MnSnGeO6 in P4_2nm, No. 102 | r2SCAN+U | calculated VBM–CBM gap: 1.2 eV
Rb4OBr2 in I4/mmm, No. 139 | HSE06 | calculated VBM–CBM gap: 1.7 eV
BaAu2In2 in C2/m | r²SCAN | calculated VBM–CBM gap: 0.0 eV
Sc2SiC in C2/c | r²SCAN | calculated VBM–CBM gap: 0.0 eV
Rb5H4At in C2/m, No. 12 | r2SCAN+rVV10 | calculated VBM–CBM gap: 3.3 eV
RbCa(CO3)F in P-62m, No. 189 | HSE06 | calculated VBM–CBM gap: 6.2 eV
(H3O)HSO4 in P2_1/c, No. 14 | HSE06 | calculated VBM–CBM gap: 7.9 eV
Ag4Zn2Al in Cmmm | r²SCAN | calculated VBM–CBM gap: 0.0 eV
Na2Pt(BO3)2 in R-3, No. 148 | HSE06 | calculated VBM–CBM gap: 3.9 eV
Rb2UTe2Se in C2/m, No. 12 | HSE06 | calculated VBM–CBM gap: 2.0 eV
Rb3RuF6 in P-1, No. 2 | HSE06 | calculated VBM–CBM gap: 2.7 eV
LaPuCd2As2O2 in P4mm, No. 99 | HSE06 | calculated VBM–CBM gap: 1.6 eV
ScHfSb in I4/mmm | r²SCAN | calculated VBM–CBM gap: 0.0 eV
AgGaP2Se6 in Pbca, No. 61 | HSE06 | calculated VBM–CBM gap: 2.5 eV [experiment: band gap 2.6 eV (α, orthorhombic)]
layered perovskite Sr2Nb2O7 in Cmc2_1, No. 36 | GW (G0W0 from r2SCAN) | calculated VBM–CBM gap: 4.6 eV [experiment: band gap 3.9 eV (layered perovskite)]
NaTlHg2Cl8 in P-1, No. 2 | HSE06 | calculated VBM–CBM gap: 2.8 eV
EuZr(AsO4)2 in C2/m, No. 12 | r²SCAN | calculated VBM–CBM gap: 0.0 eV
YbPtH4 in Cmcm, No. 63 | HSE06 | calculated VBM–CBM gap: 0.0 eV
SrPd3As in P4/nmm, No. 129 | r²SCAN | calculated VBM–CBM gap: 0.0 eV
BaGa2Si2O8 in P2_1/c, No. 14 | r²SCAN | calculated VBM–CBM gap: 4.9 eV
Y3Ga8 in C2/m, No. 12 | r²SCAN | calculated VBM–CBM gap: 0.0 eV
TiV3(PO4)6 in R3, No. 146 | HSE06 | calculated VBM–CBM gap: 2.1 eV
CoCr2SeS3 in Imm2, No. 44 | HSE06 | calculated VBM–CBM gap: 1.4 eV
Ta2Ru5Ge in Pbam, No. 55 | r²SCAN | calculated VBM–CBM gap: 0.0 eV
Nd4MnOSe6 in P6_3mc, No. 186 | HSE06 (remark: 4f levels left out) | calculated VBM–CBM gap: 2.8 eV
K2SrTiO4 in Pmn2_1, No. 31 | HSE06 | calculated VBM–CBM gap: 4.9 eV
Ce2AmN3 in Immm, No. 71 | HSE06 | calculated VBM–CBM gap: 0.0 eV
Rb2SnI2Br4 in I4/m, No. 87 | HSE06 | calculated VBM–CBM gap: 1.9 eV
Cu2CdCl4 in P-42m, No. 111 | r²SCAN | calculated VBM–CBM gap: 1.1 eV
NaPaBr6 in C2/m, No. 12 | HSE06 | calculated VBM–CBM gap: 3.4 eV
ushkovite (MgFe2(PO4)2(OH)2·8H2O) | r2SCAN+U | calculated VBM–CBM gap: 2.8 eV
NiSb2O6 in P321, No. 150 | HSE06 | calculated VBM–CBM gap: 1.8 eV [experiment: NiSb2O6 (tetragonal trirutile, P42/mnm): band gap 3.2 eV (powder, nanostructure, UV-vis absorption)]